Task: estimate the r2SCAN+rVV10 result for HgZn$_2$SeS$_2$ in Cmc2$_1$, no. 36.
Answer: bulk modulus 70 GPa

Q: What does r2SCAN+rVV10 give for ErZnAsO(001) surface in P4/nmm, no. 129?
A: The surface formation energy is 1.03 J m-2.

Task: estimate the r2SCAN+rVV10 result for tolovkite (IrSbS).
Answer: heat of formation -0.60 eV/atom

Q: What does r²SCAN give for the (10$\bar{1}$7) surface plane of hafnium titanium nitride (Hf$_4$TiN$_5$) in R$\bar{3}$m, no. 166?
A: The surface formation energy is 1.78 J m-2.

Task: estimate the r²SCAN result for barium cadmium germanide (Ba$_2$CdGe$_3$) in C2/m, no. 12.
Answer: volume 29.2 A^3/atom

Q: What does r2SCAN+D4 give for Ge2Sb2Se5 in P-3m1?
A: The volume is 25.0 A^3/atom.

Q: What does HSE06 give for Li$_4$(OH)$_3$Cl in P2$_1$/m, no. 11?
A: The theoretical smallest direct gap is 6.58 eV.

Q: What does r²SCAN give for MAX-phase Ti$_2$GeC(10$\bar{1}$0) surface?
A: The E$_{vac}$ − E$_F$ is 4.05 eV.

Task: estimate the r²SCAN result for the (11$\bar{2}$0) surface plane of lanthanum bismuth oxide (LaBiO$_3$) in R3c, no. 161.
Answer: surface formation energy 0.64 J m-2

Q: What does phonons alone in r2SCAN, at 300 K give for cubic zirconium nitride?
A: The electron mean free path λ at room temperature (r2SCAN, with any SOC correction) is 4.8 nm and the phonon contribution to the electrical resistivity at room temperature at the r2SCAN level, with any spin-orbit coupling (SOC) correction included is 14.45 μΩ·cm.

Task: estimate the r²SCAN result for tetragonal Cu₂MgSiTe₄ in I4̄2m.
Answer: mass per unit volume 5.15 g/cc, energy above the convex hull of competing phases 24 meV/atom and cohesive energy per atom 3.25 eV/atom

Task: estimate the r2SCAN, from the optical spectrum result for intermetallic Y$_2$Mn$_5$Co$_{12}$ in R3m, no. 160 (wavelength: 633, thickness: 10).
Answer: ħω_p (Drude) 3.30 eV

Q: What does r²SCAN give for Sr$_2$ZnAsN in P2$_1$/m, no. 11?
A: The total magnetic moment per atom is 0.00 μ_B/atom.

Q: What does r2SCAN+rVV10 give for intermetallic Th$_4$OsBi$_3$(121) surface in P2/c, no. 13?
A: The E$_{vac}$ − E$_F$ is 3.77 eV.

Q: What does r2SCAN+rVV10 give for CuGa2Te4 in I-42m?
A: The volume is 28.7 A^3/atom.

Task: estimate the r²SCAN result for Mg$_2$AlSbN$_4$(120) surface in Pmn2$_1$, no. 31.
Answer: surface formation energy 1.58 J m-2

Task: estimate the r²SCAN result for Cs$_2$GeF$_6$ (cesium hexafluorogermanate) in Fm$\bar{3}$m, no. 225.
Answer: effective mass of electrons 0.59 m_0

Task: estimate the r2SCAN+U result for gallium vanadium oxide (Ga$_4$V$_2$O$_9$) in C2/c, no. 15 (remark: the magnetic order is undecided).
Answer: total magnetic moment per atom 0.27 μ_B/atom

Task: estimate the r²SCAN result for ScZrOs2 in Fm-3m.
Answer: resistivity ρ at 300 K 5.0 μΩ·cm

Q: What does r2SCAN+U give for β-chromium oxyhydroxide in Pmn2$_1$, no. 31?
A: The mass per unit volume is 4.51 g/cc and the energy above the convex hull of competing phases is -12 meV/atom.
As measured, CrO(OH) (bracewellite, Pnma) has a density of 4.286 g/cm³ (X-ray density).

Q: What does Meep, on r2SCAN+rVV10 give for Sc2Te3 in C2/m (gap: own, wavelength: 193, period: 100, width: 30, height: 150)?
A: The wire grid polarizer contrast ratio at 193 nm is 19.8 dB and the 193 nm transmittance as a wire-grid polarizer is 27 %.

Task: estimate the r2SCAN+rVV10 result for the (001) surface of Rb2Sb4S7 in P21/c.
Answer: surface formation energy 0.27 J m-2

Q: What does PBEsol give for magnesium hafnium nitride (MgHf$_4$N$_5$) in I4/m, no. 87 (wavelength: 633, thickness: 10)?
A: The absolute reflectance anisotropy between polarizations at 633 nm is 16 points.

Q: What does r2SCAN+U give for double perovskite strontium copper tellurate (remark: without scattering by spins)?
A: The κ$_{ph}$,a (300 K, r2SCAN+U BTE) is 3.11 W/mK, the lattice contribution to the thermal conductivity along b at room temperature (Peierls–Boltzmann equation, r2SCAN with a Hubbard U correction) is 3.11 W/mK, the κ$_L$ along c at room temperature (r2SCAN+U, phonon BTE) is 2.45 W/mK, the maximum directional κ$_L$ at room temperature from the r2SCAN+U phonon Boltzmann transport equation is 3.11 W/mK and the average lattice thermal conductivity of the isotopically pure crystal at room temperature (BTE, r2SCAN+U) is 2.90 W/mK.

Q: What does r2SCAN+rVV10 give for Sr3InP3 in Pnma?
A: The bulk modulus is 46 GPa.

Task: estimate the r2SCAN+rVV10 result for Sr3(BO3)As in P63/mmc.
Answer: mass per unit volume 4.25 g/cc, energy above the convex hull of competing phases -49 meV/atom and cohesive energy per atom 5.61 eV/atom

Task: estimate the r2SCAN+rVV10 result for Ag$_2$CdZn$_3$Ga$_2$S$_8$ in P1, no. 1.
Answer: mass per unit volume 4.56 g/cc, energy above the convex hull of competing phases 8 meV/atom and cohesive energy per atom 3.48 eV/atom

Q: What does r²SCAN give for strontium platinum zinc silicide (Sr$_2$Pt$_4$ZnSi$_3$) in P$\bar{4}$m2, no. 115?
A: The volume is 18.6 A^3/atom.

Q: What does r²SCAN give for CaAgPO$_4$(111) surface in Cmcm, no. 63?
A: The ionization energy is 5.13 eV.

Q: What does r²SCAN give for rock salt yttrium nitride?
A: The EPC constant λ at a p-type doping level of 0.1 holes/atom (r2SCAN) is 0.25, the logarithmic average phonon frequency ω$_{log}$ at 0.1 holes per atom in r2SCAN is 35.0 meV, the superconducting T$_c$ from an anisotropic r2SCAN calculation at a hole concentration of 0.1 per atom is 0.0 K and the superconducting critical temperature T$_c$ at a hole concentration of 0.1 per atom in r2SCAN is 0.0 K.

Q: What does r2SCAN+U give for cubic rubidium nickel fluoride in Pm$\bar{3}$m, no. 221?
A: The volume is 13.6 A^3/atom.
Experiment gives RbNiF3 (P63/mmc) a volume of 14.09 Å³/atom (diffraction).

Task: estimate the phonons alone in r2SCAN, at 300 K result for intermetallic CaZn$_{10}$Al$_2$ in Fmmm, no. 69.
Answer: electron mean free path λ at room temperature (r2SCAN, with any SOC correction) 10.5 nm and resistivity due to electron-phonon scattering at room temperature 16.84 μΩ·cm